First-principles data

Sc$_2$In$_4$O$_9$ [P$\bar{3}$c1] by hybrid DFT (HSE06) → volume 12.3 Å³/atom
Y2Ni12P7 [P-6] by DFT (r2SCAN) → volume 12.2 Å³/atom
orthorhombic perovskite BaPbO$_3$ by HSEsol → volume 15.1 Å³/atom; vs observed: volume = 15.44 Å³/atom (diffraction)
VSi$_2$O$_6$ [C2/c] by r²SCAN+U → volume 11.4 Å³/atom
Ti$_2$VIn [P4/mmm] by DFT (r2SCAN) → volume 17.4 Å³/atom
RbTl$_3$O$_5$ [Pnma] by r²SCANh → volume 16.7 Å³/atom
CaSn$_2$O$_3$ [Pnma] by DFT (r2SCAN) → volume 18.6 Å³/atom
ErBi2O4I [P4/mmm] by r²SCAN+rVV10 → volume 17.9 Å³/atom; vs observed: volume = 18.07 Å³/atom (diffraction)
InAsO3 [R3m] by DFT (r2SCAN) → volume 15.6 Å³/atom
Gd$_3$AlO [Pm$\bar{3}$m] by DFT (r2SCAN) → volume 21.9 Å³/atom
BaIrSi [P4/nmm] by optB86b-vdW → volume 27.0 Å³/atom
Zr$_3$TiSn$_4$O$_{12}$ [Pm] by r²SCANh → volume 14.1 Å³/atom
HgZnS$_2$ [P$\bar{4}$m2] by r²SCAN+rVV10 → volume 22.2 Å³/atom
CaPt5Si2 [I4/mmm] by DFT (r2SCAN) → volume 15.5 Å³/atom
CdI2-type TiTe$_2$ by vdW-DF-cx → volume 25.7 Å³/atom; vs observed: volume = 26.76 Å³/atom (diffraction)
Hf$_2$ZrGe$_2$ [P4/mbm] by DFT (r2SCAN) → volume 18.9 Å³/atom